DFT results

Ga5As2Sb3 [R3m], Ge substituting for Ga (site 4 of 5), 6.67% Ge by r2SCAN meta-GGA -> cell length a 4.228 Å, lattice parameter c 51.80 Å, average distance from the impurity site to the 4 nearest atoms 2.616 Å, per-atom volume change ΔV/V0 1.021 %
InGaS3 [R32] by DFT (PBE) -> cell length a 6.448 Å, lattice parameter c 17.29 Å
ordered Hf0.5Ti0.5MoSi2 [Pm] by r2SCAN meta-GGA -> cell length a 4.925 Å, lattice constant b 3.895 Å, lattice parameter c 6.211 Å
ordered In0.5Ga0.5Te [I4/mcm], substitutional Sn impurity at the Ga site, 1 in 8 by DFT (PBEsol) -> cell length a 8.243 Å, lattice parameter c 6.767 Å, average distance from the impurity site to the 4 nearest atoms 2.888 Å, per-atom volume change ΔV/V0 1.070 %
HfSnO4 [I4_1/amd], substitutional Sb impurity at the Hf site, 1 in 4 by DFT (PBE) -> cell length a 6.845 Å, lattice parameter c 6.933 Å, average distance from the impurity site to the 8 nearest atoms 2.310 Å, per-atom volume change ΔV/V0 1.409 %
RbMnSb [P4/nmm] by DFT (PBEsol) (remark: not the ground state) -> cell length a 4.613 Å, lattice parameter c 8.502 Å, ρ 4.812 g cm⁻³, mean nearest-neighbor separation 3.006 Å, minimum distance between any two atoms 2.712 Å [measured: a = 4.733, c = 8.464 Å (diffraction)]
ordered Hf0.25Zr0.75S2 [P1] by DFT (PBEsol) -> cell length a 6.005 Å, lattice constant b 6.082 Å, lattice parameter c 6.362 Å
L12 MgAg3 [Pm-3m] by r2SCAN meta-GGA -> cell length a 4.119 Å, ρ 8.267 g cm⁻³, mean nearest-neighbor separation 2.913 Å, minimum distance between any two atoms 2.913 Å [measured: a = 4.109 Å (diffraction)]
MgHg2Zn3S6 [Cm], Ga substituting for Zn (site 3 of 3), 1 in 6 by DFT (PBE) -> cell length a 21.01 Å, lattice constant b 3.993 Å, lattice parameter c 6.605 Å, average distance from the impurity site to the 4 nearest atoms 2.352 Å, per-atom volume change ΔV/V0 1.784 %
ordered GaSe0.875S0.125 [P3m1] by PBE+D3(BJ) -> cell length a 3.758 Å, lattice parameter c 31.70 Å
Ti2Nb2CN3 [I4/mmm], B substituting for N (next to 2 Nb and 4 Ti), 1 in 12 by DFT-LDA -> cell length a 4.312 Å, lattice parameter c 8.618 Å, average distance from the impurity site to the 6 nearest atoms 2.168 Å, per-atom volume change ΔV/V0 0.875 %
fluorite-type cobalt disilicide by DFT (PBE) -> cell length a 5.360 Å, ρ 4.965 g cm⁻³, mean nearest-neighbor separation 2.321 Å, minimum distance between any two atoms 2.321 Å [measured: a = 5.367 Å (CaF2 type (C1), X-ray diffraction), density = 4.9 g/cm³ (cubic, 298 K)]
Sb2S3 (antimony trisulfide) [R-3m], under -0.5% of biaxial strain in the (0001) plane by PBE+D3(BJ) -> cell length a 3.859 Å, lattice parameter c 27.34 Å
LuScTa2O8 [P2] by DFT (PBEsol) -> cell length a 4.889 Å, lattice constant b 5.678 Å, lattice parameter c 5.146 Å
ordered AlTa0.5Nb0.5N2O [P1] by DFT (PBE) -> cell length a 5.451 Å, lattice constant b 5.833 Å, lattice parameter c 5.841 Å
cubic perovskite barium zirconate by DFT (PBEsol) -> cell length a 4.181 Å [measured: a = 4.19 Å]